DFT results

Calculations on La2Ni4CoSi3 (P-4m2, tetragonal) with GGA-PBEsol yield a mean atomic volume of 15.6 Å³ per atom.

Calculations on Hf4CdC2As (P-6m2, hexagonal) with r2SCAN meta-GGA yield a mean atomic volume of 16.7 Å³ per atom.

Calculations on SbAuF6 (R-3) with MACE-MPA-0 (machine-learned potential) yield a mean atomic volume of 18.8 Å³ per atom.

With DFT-LDA, we obtain for Cd2SeTe (Pmn21) a mean atomic volume of 30.4 Å³ per atom.

With GGA-PBEsol, we obtain for hexagonal TaSi2 a mean atomic volume of 14.4 Å³ per atom. In experiments on TaSi2 (P6422), the volume is 14.47 Å³/atom (diffraction).

With GFN1-xTB (tight binding), we obtain for In2Al3P5 (R3m) (-2% biaxial strain in the (0001) plane) a mean atomic volume of 22.8 Å³ per atom.

Calculations on MgHg3S4 (R3m, rhombohedral) with SevenNet-0 (machine-learned potential) yield a mean atomic volume of 26.0 Å³ per atom.

With vdW-DF-cx, we obtain for ScOCl (Pmmn, orthorhombic) a mean atomic volume of 18.8 Å³ per atom.

With HSE06 hybrid DFT, we obtain for Cd3Sn2Se2Te3 (C2/m, monoclinic) ((001) plane strained biaxially by -1.5%) a mean atomic volume of 27.5 Å³ per atom.

With GGA-PBEsol, we obtain for In2SiSTe2 (P3m1, trigonal) (remark: doubtful: it relaxed to a cell whose proportions differ from the given one's by over 8%) a mean atomic volume of 24.8 Å³ per atom.

Calculations on Ni3Au2Zn3 (P-4m2, tetragonal) ([001] axis strained uniaxially by +0.75%) with revTPSS yield a mean atomic volume of 12.8 Å³ per atom.

Calculations on HfVSn2S8 (P3m1, trigonal) (alternating spin-up and spin-down (0001) planes) with HSE06+D3(BJ) yield a mean atomic volume of 20.5 Å³ per atom.

With PET-OMat-S (machine-learned potential), we obtain for La4PdPt3Si4 (P1, triclinic) (P1 ordering) a mean atomic volume of 22.4 Å³ per atom.

With MACE-MPA-0 (machine-learned potential), we obtain for Hf4N2O5 (I4cm, tetragonal) a mean atomic volume of 11.8 Å³ per atom.

With r2SCAN meta-GGA, we obtain for In2SbAs (P-6m2) (at 1 GPa) a mean atomic volume of 25.5 Å³ per atom.

Calculations on KSmO2 (R-3m, rhombohedral) with GGA-PBEsol yield a mean atomic volume of 16.6 Å³ per atom.

With r2SCAN meta-GGA, we obtain for LiRhSe2 (P-3m1, trigonal) a mean atomic volume of 18.0 Å³ per atom.

With DFT-LDA, we obtain for LaCeCu2Si2 (P-6m2, hexagonal) a mean atomic volume of 19.3 Å³ per atom.

With N12, we obtain for Si4GeSn3 (P3m1, trigonal) a mean atomic volume of 25.1 Å³ per atom.

Calculations on Sr2Si3 (Cmcm, orthorhombic) with r2SCAN meta-GGA yield a mean atomic volume of 24.6 Å³ per atom.

With r2SCAN meta-GGA, we obtain for BaNb2O6 (Pmma, orthorhombic) ((001) plane strained biaxially by +2.4%) a mean atomic volume of 14.5 Å³ per atom. Measurements on unstrained BaNb2O6 (P21/c) find a volume of 13.86 Å³/atom (diffraction).

With GGA-PBEsol, we obtain for Zn4S2SeTe (P3m1) a mean atomic volume of 22.1 Å³ per atom.

With CHGNet 0.3.0 (machine-learned potential), we obtain for LaAlF6 (Fm-3m) (-2% uniaxial strain along [110]) a mean atomic volume of 17.9 Å³ per atom.

With PET-MAD-S 1.6 (machine-learned potential), we obtain for Ti7W5 (Cmmm, orthorhombic) ((001) plane strained biaxially by +3%) a mean atomic volume of 17.0 Å³ per atom.

Calculations on MgCd3STe3 (P3m1, trigonal) with HSE06 hybrid DFT yield a mean atomic volume of 32.1 Å³ per atom.

With GGA-PBEsol, we obtain for Ta5W (P-3m1) a mean atomic volume of 17.3 Å³ per atom.

With GGA-PBEsol, we obtain for LaCoBi2 (P4/nmm, tetragonal) a mean atomic volume of 25.1 Å³ per atom.

Calculations on PbMoF6 (Fm-3m, cubic) with GGA-PBEsol yield a mean atomic volume of 21.1 Å³ per atom.

With PBEsol+D3, we obtain for CaHF (P4/nmm, tetragonal) a mean atomic volume of 12.9 Å³ per atom.

Calculations on NaMg2AlSe4 (I-42m, tetragonal) with SG4 yield a mean atomic volume of 25.9 Å³ per atom.

With r2SCAN meta-GGA, we obtain for In3Ga3Sb5As (Pm, monoclinic) a mean atomic volume of 32.4 Å³ per atom.

With r2SCAN meta-GGA, we obtain for Ru2NiAl3 (P4/mmm, tetragonal) ([001] axis strained uniaxially by -1.6%) a mean atomic volume of 12.7 Å³ per atom.